First-principles data

formula  symmetry  method  remark  result  experiment
CaSc2Ru  P4/mmm  DFT-r2SCAN  -  density 3.987 g/cm³; mean distance to the nearest neighbour 2.886 Å; lattice constant a 3.269 Å; lattice constant c 9.006 Å; mean distance from the Sc site to its 9 nearest neighbours 3.014 Å  -
BeCd2ZnSe4  R3m  DFT-PBEsol  without LO-TO splitting  top optical phonon 520 cm⁻¹  -
Mg2GeO4  Fddd  DFT-PBEsol  -  volume 11.1 Å³ per atom  Mg2GeO4 (Fd-3m): volume = 10.01 Å³/atom (diffraction)
Li2TlSb  Fm-3m  r2SCANh  -  calculated smallest direct gap 0.815 eV  -
Sc6Al2O  Fm-3m  rSCAN  -  energy of formation -1.00 eV per atom  -
YCo4Ga  F-43m  rMS-RPBEl  -  net moment 0.73 μB per atom  YCo4Ga (alloy, P6/mmm): saturation moment per atom = 0.7167 μB (4 K, magnetisation to 9 T)
Ba2Mg2As2O  I4/mmm  DFT-HSE06  -  lowest optical phonon at the zone centre (negative if imaginary) 70.40 cm⁻¹  -
Ba2SrPbS4  P2/m  HSE06+BSE  -  refractive index at 589 nm with excitons 2.709  -
MgInCu  P4/nmm  DFT-r2SCAN  -  Drude plasma energy (mean over directions) 8.295 eV; Drude plasma energy (in the basal plane) 8.689 eV; Drude plasma energy (along c) 7.445 eV; resistivity times mean free path, ρλ (mean over directions) 8.816 10⁻¹⁶ Ω m²; resistivity times mean free path, ρλ (in the basal plane) 8.312 10⁻¹⁶ Ω m²; resistivity times mean free path, ρλ (along c) 10.03 10⁻¹⁶ Ω m²  -
Ag2GaBS4  I-4  PET-OMAD-S (machine-learned potential)  -  volume 18.3 Å³ per atom  -
karrooite (MgTi2O5)  Cmcm  r2SCAN+rVV10  -  energy of formation -3.32 eV per atom  formation enthalpy = -2509 kJ/mol, or -3.251 eV/atom (298 K, NIST-JANAF thermochemical tables)
Lu2Sc2InN5  R3m  r2SCAN+D3(BJ)  -  hole mass (harmonic mean over directions) 0.428 m_e  -